Simulation summary

At the GGA-PBEsol level, a (10-10) slab of ZrNiAl (P-62m) (t_film = 5.9 Å) shows a work function of 3.68 eV. According to PW91, the (11-20) surface of PdAgCuIn (P3m1) (7.6 Å film) (remark: doubtful: it includes the strain energy of another functional's geometry) has a surface energy of 0.75 J/m2. According to GGA-PBE, a neutral Ga-on-Sb antisite in GaSb (P3m1) (36-atom cell) has a mean outward shift of the defect site's first shell of neighbours of -0.163 Å and a largest shift of a host atom of 0.170 Å. At the GGA-PBEsol level, the (001) surface of FeF2 (P42/mnm) (7.1 Å film) (remark: not the ground state) shows a mean distance to the nearest neighbour of 1.936 Å, a distance between the film's outermost nuclei of 5.473 Å and a shortest distance between two atoms of 1.895 Å. At the HSE06 hybrid DFT level, MgZnTe2 (Pmn21) shows a calculated smallest direct gap of 2.466 eV. According to vdW-DF-C09, an atomically thin sheet of MoSeTe (Cm) (2-layer) (remark: doubtful) has an ionization potential of 4.99 eV. At the GGA-PBEsol level, B substituting for Si (site 2 of 3) in W2Si3C5 (R3m) (1 in 12) shows a substitution energy of 1.41 eV. At the HSEsol level, a (1 1 0) slab of α-SnS (Pnma) (t_film = 3.8 Å) shows a calculated smallest direct gap of 1.634 eV. In experiments on bulk SnS (orthorhombic puckered-layer (Pmcn), Pnma), the smallest direct gap is 1.28 eV (300 K, polarized reflection/transmission).